Q: What does Boltzmann equation in r2SCAN+U give for Cu4O3 (I41/amd) (remark: without scattering by spins)?
A: The ratio of maximum to minimum directional lattice thermal conductivity at 300 K from the Boltzmann transport equation with r2SCAN+U is 1.36, the lattice thermal conductivity along the least conductive direction at 300 K (BTE, r2SCAN+U) is 12.51 W/m·K and the Tr(κph)/3 at 300 K from the phonon Boltzmann equation at the r2SCAN+U level is 15.49 W/m·K.

Q: What does Boltzmann equation in r2SCAN+U give for monoclinic wolframite-type CuWO4 (P2/c) (remark: without scattering by spins)?
A: The ratio of maximum to minimum directional lattice thermal conductivity at 300 K from the Boltzmann transport equation with r2SCAN+U is 1.85, the lattice thermal conductivity along the least conductive direction at 300 K (BTE, r2SCAN+U) is 5.00 W/m·K and the isotropically averaged lattice contribution to the thermal conductivity at 300 K (DFT+U, r2SCAN functional) is 6.93 W/m·K.

Q: What does Boltzmann equation in r2SCAN+U give for Y3MoO6 (R-3, rhombohedral) (remark: without scattering by spins)?
A: The ratio of maximum to minimum directional lattice thermal conductivity at 300 K from the Boltzmann transport equation with r2SCAN+U is 1.18, the lattice thermal conductivity along the least conductive direction at 300 K (BTE, r2SCAN+U) is 13.85 W/m·K and the Tr(κph)/3 at 300 K from the phonon Boltzmann equation at the r2SCAN+U level is 15.53 W/m·K.

Task: estimate the Boltzmann equation in r2SCAN+U result for nickel oxide (Fm-3m, cubic) (remark: without scattering by spins).
Answer: ratio of maximum to minimum directional lattice thermal conductivity at 300 K from the Boltzmann transport equation with r2SCAN+U 1.00, lattice thermal conductivity along the least conductive direction at 300 K (BTE, r2SCAN+U) 41.95 W/m·K, Tr(κph)/3 at 300 K from the phonon Boltzmann equation at the r2SCAN+U level 41.95 W/m·K and average κ_lat (r2SCAN+U, 300 K, grain size 50 nm) 15.2 W/m·K
In experiments on it, the thermal conductivity is 30 W/(m K) (300 K).

Q: What does Boltzmann equation in r2SCAN+U give for In2V2O7 (C2/m, monoclinic) (remark: without scattering by spins)?
A: The ratio of maximum to minimum directional lattice thermal conductivity at 300 K from the Boltzmann transport equation with r2SCAN+U is 1.08, the lattice thermal conductivity along the least conductive direction at 300 K (BTE, r2SCAN+U) is 4.35 W/m·K, the Tr(κph)/3 at 300 K from the phonon Boltzmann equation at the r2SCAN+U level is 4.47 W/m·K and the average κ_lat (r2SCAN+U, 300 K, grain size 50 nm) is 2.9 W/m·K.

Q: What does Boltzmann equation in r2SCAN+U give for Mn5O8 (C2/m) (remark: without scattering by spins)?
A: The ratio of maximum to minimum directional lattice thermal conductivity at 300 K from the Boltzmann transport equation with r2SCAN+U is 1.72, the smallest principal value of the r2SCAN+U lattice thermal conductivity tensor at 300 K is 9.59 W/m·K and the Tr(κph)/3 at 300 K from the phonon Boltzmann equation at the r2SCAN+U level is 13.73 W/m·K.

Task: estimate the Boltzmann equation in r2SCAN+U result for LiMnVO4 (Cmcm, orthorhombic) (remark: without scattering by spins).
Answer: ratio of maximum to minimum directional lattice thermal conductivity at 300 K from the Boltzmann transport equation with r2SCAN+U 1.24, lattice thermal conductivity along the least conductive direction at 300 K (BTE, r2SCAN+U) 5.55 W/m·K and isotropically averaged lattice contribution to the thermal conductivity at 300 K (DFT+U, r2SCAN functional) 6.20 W/m·K

Q: What does Boltzmann equation in r2SCAN+U give for BaV4O9 (P2/c, monoclinic) (remark: without scattering by spins)?
A: The ratio of maximum to minimum directional lattice thermal conductivity at 300 K from the Boltzmann transport equation with r2SCAN+U is 2.40, the lattice thermal conductivity along the least conductive direction at 300 K (BTE, r2SCAN+U) is 1.86 W/m·K and the Tr(κph)/3 at 300 K from the phonon Boltzmann equation at the r2SCAN+U level is 3.58 W/m·K.

Q: What does Boltzmann equation in r2SCAN+U give for manganese tellurite (Pnma, orthorhombic) (remark: without scattering by spins)?
A: The ratio of maximum to minimum directional lattice thermal conductivity at 300 K from the Boltzmann transport equation with r2SCAN+U is 1.35, the smallest principal value of the r2SCAN+U lattice thermal conductivity tensor at 300 K is 2.06 W/m·K and the Tr(κph)/3 at 300 K from the phonon Boltzmann equation at the r2SCAN+U level is 2.37 W/m·K.

Q: What does Boltzmann equation in r2SCAN+U give for LiNi3AlO5 (C2/m) (remark: without scattering by spins)?
A: The ratio of maximum to minimum directional lattice thermal conductivity at 300 K from the Boltzmann transport equation with r2SCAN+U is 1.48, the smallest principal value of the r2SCAN+U lattice thermal conductivity tensor at 300 K is 8.96 W/m·K and the Tr(κph)/3 at 300 K from the phonon Boltzmann equation at the r2SCAN+U level is 11.14 W/m·K.

Task: estimate the Boltzmann equation in r2SCAN+U result for pyrochlore Lu2Mn2O7 (remark: without scattering by spins).
Answer: ratio of maximum to minimum directional lattice thermal conductivity at 300 K from the Boltzmann transport equation with r2SCAN+U 1.00, lattice thermal conductivity along the least conductive direction at 300 K (BTE, r2SCAN+U) 4.39 W/m·K and isotropically averaged lattice contribution to the thermal conductivity at 300 K (DFT+U, r2SCAN functional) 4.39 W/m·K

Q: What does Boltzmann equation in r2SCAN+U give for Co(VO)2(PO4)2 (P21/c) (remark: without scattering by spins)?
A: The ratio of maximum to minimum directional lattice thermal conductivity at 300 K from the Boltzmann transport equation with r2SCAN+U is 1.64, the lattice thermal conductivity along the least conductive direction at 300 K (BTE, r2SCAN+U) is 4.18 W/m·K, the Tr(κph)/3 at 300 K from the phonon Boltzmann equation at the r2SCAN+U level is 5.37 W/m·K and the average κ_lat (r2SCAN+U, 300 K, grain size 20 nm) is 2.44 W/m·K.